Compound; Space group; Case; Functional; Remark; Result; experiment
SnPtSe4; P2/m; sheet, 2 layers; PBE+D3(BJ); -; "average distance from each atom to its closest neighbor 2.561 Å; thickness between the outermost atoms 8.441 Å; mean layer spacing 5.416 Å"; -
KInTe₂; I4/mcm, #140; -; PET-OMAD-S (machine-learned potential); -; mean atomic volume 33.3 A^3/atom; volume = 33.78 Å³/atom (296 K, diffraction)
In4AlP5; R3m; -; PET-MAD-S 1.6 (machine-learned potential); -; min. optical phonon freq. at Γ (imag. as negative) 40.19 cm⁻¹; -
cubic CdSe; F4̄3m, #216; Se-site Te, on 1 of 16 sublattice sites; HSE06@PBE; -; "computed largest energy gap near the Fermi level 1.336 eV; computed E_gap (HOMO-LUMO) 1.336 eV"; undoped CdSe (sphalerite, F-43m): band gap = 1.7 eV (300 K, direct)
ordered Sn₀.₅Si₀.₅C; P3m1, #156; neutral antisite C on the Si sublattice (site 3 of 3), 36 atoms per supercell; HSE06@PBE; -; "computed largest energy gap near the Fermi level 1.444 eV; computed E_gap (HOMO-LUMO) 1.444 eV"; -
ordered CaTe₀.₇₅Se₀.₂₅; Pm3̄m, #221; Ca-site Bi (next to 2 Se and 4 Te), 25% Bi doping; RPBE; doubtful: the moment doesn't fit the electron count, so bands are partly filled on this k-mesh; "total magnetic moment per cell 0.536 μB; largest atomic spin magnetic moment 0.167 μB"; -
Ge₅Si; R3, #146; neutral vacant Ge site (site 5 of 6), 24 atoms per supercell; PBE; -; "mean outward relaxation of the nearest neighbours around the defect -0.328 Å; largest displacement of a host atom 0.583 Å"; -
In₂GaP₃; I4̄m2, #119; -; PBEsol; -; formation energy from the elements -0.25 eV atom⁻¹; -
BiSb3STeSe4; Cm; -; MACE-MPA-0 (machine-learned potential); doubtful: it includes the strain energy of another functional's geometry; mixing enthalpy with respect to Cm BiSb₃STe₅ and Cm BiSb₃SSe₅ -7.387 meV/atom; -
MgZn₂O₃; Imm2, #44; Zn-site Al (site 2 of 2), 25% aluminum-substituted, +1% equibiaxial strain in (100) ∥ cubic {110}; PBEsol; -; "cell parameter a 3.210 Å; b-axis length 3.274 Å; c-axis lattice parameter 13.66 Å; average distance from the dopant site to its 4 nearest neighbors 1.810 Å; relative variation of the volume per atom -0.088 %"; -
SnPbSi₄Ge₆; Cm, #8; -; PBE; -; mixing enthalpy with respect to Imm2 SnSi₂Ge₃ and Imm2 PbSi₂Ge₃ 1.518 meV/atom; -
NiSi; Pmmn, #59; -; SevenNet-l3i5 (machine-learned potential); doubtful: it relaxed to a cell whose proportions differ from the given one's by over 8%; mean atomic volume 11.7 A^3/atom; NiSi (Pnma): volume = 12.10 Å³/atom (diffraction)